Calculated properties

compound, symmetry, case, theory, remark, calculated band gap [eV], observed
orthorhombic Co2Mn3O8, Pmn21, -, r2SCAN+U, -, 1.53, -
trigonal LiMg2, P-3m1, -, r²SCAN, -, 0.00, -
Y2Bi2O, C2/m, -, HSE, -, 0.00, -
monoclinic Cs3In2I7, C2/m, -, r2SCANh, -, 2.62, -
monoclinic Ni2V4O9, Cc, -, HSE, -, 1.13, -
cubic V, Im-3m, no spin, r2SCAN+rVV10, -, 0.00, "V (Im-3m): band gap = 0 eV (a metal, no gap)"
triclinic Bi3SbO7, P-1, -, HSE, -, 3.50, "band gap = 2.71 eV (powder, UV-vis diffuse reflectance)"
Ba24Pt3Ti20O69(CO3), P3m1, -, HSE, -, 3.60, -
orthorhombic KHo2CuSe4, Cmcm, -, HSE, 4f levels left out, 1.68, -
monoclinic Ca8PbZnFe6Si16O48, C2, -, r2SCAN+U, -, 3.16, -
In3Ge2Se6, P312, no spin, HSE06+D3, -, 0.00, -
tetragonal CdZnTe2, I-42d, -, an optimally tuned hybrid with spin-orbit coupling, -, 1.89, -